Computed values

Crystal & Symmetry & Case & Method & Remark & Result & measured \\
\hline
Mg2CdZnO4 & No. 123 & - & r2SCAN & - & calculated band gap 0.89 eV & - \\
K3Sb & No. 194 & under 2 GPa & vdW-DF2 & - & CBM effective mass 0.11 mₑ & - \\
cubic double perovskite Ba2YNbO6 & - & biaxially strained by +0.75% in the (001) plane & PBE & doubtful & CBM effective mass 0.69 mₑ & - \\
PbCaNb2O6 & No. 123 & - & PBEsol & - & V/N 12.9 A^3/atom & - \\
CaAl2Ge2 & No. 164 & - & LAK & - & V/N 22.0 A^3/atom & volume = 21.68 Å³/atom (293 K, diffraction) \\
Al2InGaO6 & No. 146 & uniaxial strain ∥ [11-20]: +0.8% & PBEsol & - & cell length a 5.021 Å; c-axis lattice parameter 13.32 Å; density 5.701 g/cm³; average nearest-neighbor distance 1.912 Å; minimum first-shell coordination distance d_min of In 2.073 Å; first-shell In bond distance (max.) 2.298 Å & - \\
Sr3ZnFe2O6 & No. 123 & - & PBEsol & - & net magnetic moment μ 0.54 μ_B/atom & - \\
MoFePt2 & No. 47 & - & PBEsol & - & V/N 14.1 A^3/atom & - \\
Ba2TiSnO6 & No. 123 & biaxially strained by +0.8% in the (001) plane & PET-MAD-S 1.6+D3(BJ) (machine-learned potential) & - & energy relative to the unstrained structure 1.830 meV atom⁻¹; avg. in-plane stress (+ = tension) 2.693 GPa & - \\
1T-TiTe2 & - & - & vdW-DF2 & without LO-TO splitting & maximum zone-center phonon frequency (no LO-TO splitting) 222 cm⁻¹ & - \\
PbZnSe2 & R-3m & - & PBE & - & E_f -0.45 eV atom⁻¹ & - \\
AgO & No. 14 & biaxially strained by +0.8% in the (001) plane & HSE06@PBE & doubtful: the step to a band edge, which was taken from another method's bands, may not hold here & calculated Eg^dir 0.665 eV & - \\
NaCl-type AgCl & - & biaxially strained by +2% in the (001) plane & r2SCAN+D3(BJ) & - & energy relative to the unstrained structure 3.244 meV atom⁻¹; avg. in-plane stress (+ = tension) 1.272 GPa & - \\
Sr2RuSnO6 & No. 87 & under 10 GPa & HSEsol & - & largest local magnetic moment (spin contribution) 1.162 μB & - \\
PdAg3 & I4/mmm & +3% uniaxial strain along [001] & PET-OMat-S (machine-learned potential) & - & V/N 17.2 A^3/atom & - \\
Zr3HfO8 & Pmm2 & +1% uniaxial strain along [001] & r2SCAN & - & V/N 11.3 A^3/atom & - \\
MgSnO2 & No. 99 & - & RPBE & doubtful: it includes the strain energy of another functional's geometry & E_f -1.66 eV atom⁻¹ & - \\
ordered MgTe0.5Se0.5 & No. 187 & - & PBEsol & - & elastic stiffness constant C33 115.9 GPa; elastic stiffness constant C44 21.48 GPa; VRH Poisson's ratio 0.295; vL (polycrystal) 4.455 km/s; shear sound speed (polycrystalline) 2.400 km/s; Debye characteristic temperature from elastic data 280.3 K & - \\
B20 RuSi & - & - & r2SCAN & - & V/N 13.0 A^3/atom & - \\
YSc2InN4 & No. 66 & - & PW91 & - & CBM effective mass 0.28 mₑ & - \\
FePt2Ni & P4/mmm & - & r2SCAN & doubtful & average Fermi velocity 4.433 10⁵ m/s & - \\
CrZrN2 & P4/mmm & - & r2SCAN & - & B0 236 GPa & - \\
ScSb3SeTe5 & No. 8 & - & MACE-MPA-0+D3(BJ) (machine-learned potential) & doubtful: it relaxed to a cell whose proportions differ from the given one's by over 8% & V/N 28.4 A^3/atom & - \\
ordered PbS0.75Se0.25 & No. 65 & under biaxial strain of +3% in the (001) plane, other dimensions fixed & PBE & - & lowest ω_opt(Γ) (< 0 if imaginary) -72.34 cm⁻¹ & - \\